Computed values

HfCuGe2 (P4/nmm), (100) surface, 9.4 Å film | HISS+SOC | calculated band gap Eg 0.00 eV; vs experimental value: bulk HfCuGe2 (P4/nmm): band gap 0 eV (a metal, no gap)
BiIn2LiSeS (Imm2, orthorhombic) | r2SCAN+D3(BJ) | calculated band gap Eg 0.00 eV
Zr3Ta3Al2C4 (P3m1), neutral Al-on-Ta antisite (site 2 of 3), 36-atom cell | r2SCAN+SOC | density of states within about 0.4 eV of the Fermi energy 0.307 states/eV per atom
AlRuMnTi (F-43m, cubic) | HSE06 | net magnetic moment μ 0.95 Bohr magnetons per atom